Zr9W3CuC11 (space group #38) (NSP calculation) was studied in DFT (r2SCAN), where its V/N equals 12.6 Å³/atom.

Within HSEsol, Cd16PbGe15As32 (space group #81) is found to have a calculated VBM–CBM gap of 0.47 eV.

Within DFT (r2SCAN), V5Ge3 (space group #193) is found to have a magnetization M of 0.20 μB/atom.

Within r²SCAN+rVV10, the (111) surface of Lu2HfSnS6 (space group Fdd2) is found to have a specific surface energy of 0.62 J/m^2.

NaZr3C2O2 (space group #166) was studied in DFT (r2SCAN), where its formation energy from the elements equals -1.96 eV atom⁻¹.

Gd8AgGa7O24 (space group P-1) was studied in DFT (r2SCAN), where its formation energy from the elements equals -2.78 eV atom⁻¹.

Within DFT (r2SCAN), Li2Ti7N8 (space group #164) is found to have a formation energy from the elements of -1.73 eV atom⁻¹.

Ta3C2N (space group P63/mmc) was studied in DFT (r2SCAN), where its magnetization M equals 0.00 μB/atom.

The (110) surface of Zn2BeWN4 (space group I-4) was studied in DFT (r2SCAN), where its specific surface energy equals 1.82 J/m^2.

Within DFT (r2SCAN), Sr7Mg5Cd12As16 (space group #8) is found to have a calculated VBM–CBM gap of 0.87 eV.

PtBr2F2 (space group #15) was studied in rev-vdW-DF2, where its magnetization M equals 0.00 μB/atom.

Tb6InSi2 (space group Immm) was studied in DFT (r2SCAN) (remark: 4f moments left out), where its magnetization M equals 0.04 μB/atom.

Within r²SCAN+rVV10, RbCuSiS3 (space group #12) is found to have a V/N of 25.6 Å³/atom.

Ca2NiSi3 (space group #20) was studied in DFT (r2SCAN), where its modulus of rigidity (G) equals 51 GPa and its modulus of elasticity in tension equals 126 GPa.

Within the study of a defect (r²SCAN, along one configuration coordinate), germanium on the arsenic site in GaAl3As4 (space group #186) is found to have a RT width of the acceptor PL band of 0.19 eV and a Huang-Rhys factor of the defect of 3.0.

Mg3Cu3Ga8 (space group Immm) was studied in DFT (r2SCAN), where its theoretical density equals 5.98 g/cm³, its formation energy with respect to competing phases equals 31 meV/atom, its cohesive energy Ec equals 2.95 eV atom⁻¹ and its density of states at the Fermi energy equals 0.20 per eV per atom.

A (100) slab of Ca3AlP3 (space group #62) was studied in DFT (r2SCAN), where its specific surface energy equals 0.58 J/m^2.

Within r²SCAN+rVV10, a (001) slab of InAlSe2 (space group #15) is found to have a specific surface energy of 0.17 J/m^2.

Within DFT (r2SCAN), La3NbO7 (space group #63) is found to have a modulus of rigidity (G) of 70 GPa and a modulus of elasticity in tension of 178 GPa.

Within r²SCAN+rVV10, a (101) slab of Mg3ZnN2F2 (space group #44) is found to have a specific surface energy of 0.98 J/m^2.

BaSr2Ti2O7 (space group #139) was studied in hybrid DFT (HSE06), where its calculated lowest direct bandgap equals 3.57 eV, its calculated SOC-corrected band gap equals 3.38 eV, its theoretical density equals 5.46 g/cm³ and its formation energy with respect to competing phases equals 12 meV/atom.

Pd6Sn2B (space group #225) was studied in DFT (r2SCAN), where its compression modulus equals 158 GPa.

Within DFT (r2SCAN), dysprosium oxychloride (space group #166) is found to have a modulus of rigidity (G) of 17 GPa and a modulus of elasticity in tension of 42 GPa.

Within r²SCAN+rVV10, a (100) slab of Sr3ZrO5 (space group #127) is found to have a specific surface energy of 0.94 J/m^2.

Within r²SCAN+rVV10, TlAl3(BO3)4 (space group R32) is found to have a compression modulus of 206 GPa.

Within r²SCAN+U, a (110) slab of NiAl4GeO9 (space group #9) is found to have a specific surface energy of 1.83 J/m^2.

Zr2Si2SbTe (space group #99) was studied in DFT (r2SCAN), where its magnetization M equals 0.00 μB/atom.

Within DFT (r2SCAN), Zn3SnMo4O16 (space group #8) is found to have a V/N of 14.2 Å³/atom.

Within DFT (r2SCAN), a (001) slab of IrSiTe (space group #61) (remark: on (001), nearest to Ir) is found to have an Ea(H2(g) dissociative adsorption, r2SCAN) of 0.01 eV and a H2 dissociation TS energy (r2SCAN) of 0.01 eV.

Within DFT (r2SCAN), a (111) slab of W5Si3-type pentavanadium trisilicide is found to have a specific surface energy of 2.59 J/m^2.

As measured, RbSbS2 (P1) has a volume of 29.52 Å³/atom (diffraction). Within r²SCAN+rVV10, RbSbS2 (space group #15) is found to have a V/N of 31.6 Å³/atom.

Within r²SCAN+rVV10, LaTa3W3MoS14 (space group #174) is found to have a formation energy from the elements of -1.22 eV atom⁻¹.